{"formula": "orthorhombic TlAgHfTe₃ (thallium silver hafnium telluride)", "sg": "Cmc2₁", "xc": "DFT (r2SCAN)", "ΔHf [eV per atom]": -0.60}
{"formula": "monoclinic Te₂ICl", "sg": "C2/m", "xc": "DFT (r2SCAN)", "electron band mass [m₀]": 0.32}
{"formula": "tetragonal CsZnAs (cesium zinc arsenide)", "sg": "P4/nmm", "case": "temperature: 300", "xc": "Boltzmann equation in PET-MAD, on a structure that the potential relaxed and DFT didn't", "average phonon thermal conductivity at 300 K from Boltzmann transport with an ML potential [W/mK]": 1.37, "lattice thermal conductivity along the most conductive direction at 300 K from the Boltzmann transport equation with a machine-learned potential [W/mK]": 1.63, "lattice thermal conductivity along the least conductive direction at 300 K (BTE, machine-learned potential) [W/mK]": 0.85, "κL,max/κL,min at 300 K (MLIP, BTE)": 1.92, "Tr(κL)/3 of the isotope-pure crystal at 300 K from the phonon Boltzmann equation with an ML interatomic potential [W/mK]": 1.37, "MLIP-BTE average phonon linewidth normalized by frequency at 300 K [%]": 3.9}
{"formula": "β-copper(I) iodide", "sg": "P3̄m1", "xc": "r2SCAN+rVV10", "volume per atom [Å^3/atom]": 26.2, "observed": "CuI (F-43m): volume 27.74 Å³/atom (diffraction)"}
{"formula": "LaCdIn", "sg": "P-62m", "xc": "DFT (r2SCAN)", "volume per atom [Å^3/atom]": 27.9}
{"formula": "Cs2Al2O3(O2)", "sg": "C2/m", "xc": "r2SCAN+rVV10", "mass density [g/cm^3]": 4.35, "energy above the lowest-energy combination of other phases [meV per atom]": 85, "energy of cohesion [eV per atom]": 5.04}
{"formula": "monoclinic TlAsF₄", "sg": "P2₁/m", "xc": "DFT (r2SCAN)", "ΔHf [eV per atom]": -2.15}
{"formula": "orthorhombic LaTaO₄ (lanthanum tantalate)", "sg": "Cmc2₁", "xc": "hybrid DFT (HSE06)", "theoretical smallest direct band-gap energy Eg,dir [eV]": 5.02, "theoretical Eg (with SOC) [eV]": 4.89}
{"formula": "La5Ru2", "sg": "C2/c", "xc": "DFT (r2SCAN)", "electron velocity at the Fermi level [10⁵ m/s]": 2.11}
{"formula": "tetragonal MgHgCd intermetallic", "sg": "P4mm", "xc": "DFT (r2SCAN)", "α_sol (flat surface) [%]": 13, "Q_LSP (−ε′/ε″) at 300 nm": 4.41, "optical reflectivity at a wavelength of 300 nm [%]": 87, "daylight transmittance at a film thickness of 10 nm [%]": 17, "variation of reflectance R with polarisation at 300 nm [points]": 8, "intermediate principal plasma energy normalized to the largest": 0.97}
{"formula": "PtCu", "sg": "P63/mmc", "xc": "DFT (r2SCAN)", "theoretical Eg [eV]": 0.00}
{"formula": "K2TiWO6", "sg": "Fm-3m", "xc": "r2SCAN+rVV10", "mass density [g/cm^3]": 5.69, "energy above the lowest-energy combination of other phases [meV per atom]": 2, "energy of cohesion [eV per atom]": 5.92}
{"formula": "Mg3Sb", "sg": "I4/mmm", "xc": "DFT (r2SCAN)", "net magnetization [μB per atom]": 0.00}
{"formula": "ThOTe", "sg": "P4/nmm", "case": "temperature: 600, doping: 20", "xc": "DFT-PBEsol", "theoretical Eg with SOC (negative values indicate band overlap) [eV]": 0.04}
{"formula": "KNbO2", "sg": "P63/mmc", "xc": "hybrid DFT (HSE06)", "theoretical Eg [eV]": 1.81}
{"formula": "hexagonal LiCu₂Sn intermetallic", "sg": "P6₃/mmc", "xc": "DFT (r2SCAN)", "α_sol (flat surface) [%]": 44, "Q_LSP (−ε′/ε″) at 250 nm": 0.58, "optical reflectivity at a wavelength of 250 nm [%]": 51, "daylight transmittance at a film thickness of 10 nm [%]": 42, "variation of reflectance R with polarisation at 250 nm [points]": 0, "intermediate principal plasma energy normalized to the largest": 0.93}
{"formula": "rhombohedral Fe₃CrO₈H₄", "sg": "R3m", "xc": "a switching path (energies and Berry phases in r2SCAN+rVV10)", "theoretical polarization switching field [MV/cm]": 12.4}
{"formula": "orthorhombic Ca₅Ga₂As₆ (calcium gallium arsenide)", "sg": "Pbam", "xc": "DFT (r2SCAN)", "remark": "without LO-TO splitting", "highest-frequency Γ mode without LO–TO splitting [cm^-1]": 272}
{"formula": "tetragonal YMg₂ intermetallic", "sg": "I4/mmm", "xc": "DFT-PBEsol", "volume per atom [Å^3/atom]": 25.3, "observed": "YMg2 (P63/mmc): volume 25.65 Å³/atom (diffraction)"}
{"formula": "tetragonal BaPbW₂O₈ (barium lead tungsten oxide)", "sg": "I4̄", "xc": "HSE06 with spin-orbit coupling", "theoretical Eg [eV]": 4.57}
{"formula": "chalcopyrite NaPN₂", "xc": "r2SCAN+rVV10", "theoretical Eg [eV]": 5.28}
{"formula": "rhombohedral ScTaC₂ (scandium tantalum carbide)", "sg": "R3̄m", "xc": "phonons alone in PBEsol, at 300 K", "300 K mean free path of conduction electrons [nm]": 17.4}
{"formula": "BiAlCl6", "sg": "R-3", "xc": "r2SCAN+rVV10", "ΔHf [eV per atom]": -1.48}
{"formula": "Ta2MoH2", "sg": "Imm2", "xc": "DFT (r2SCAN)", "mass density [g/cm^3]": 13.46, "energy above the lowest-energy combination of other phases [meV per atom]": 34, "density of states at the Fermi level [per eV per atom]": 0.25}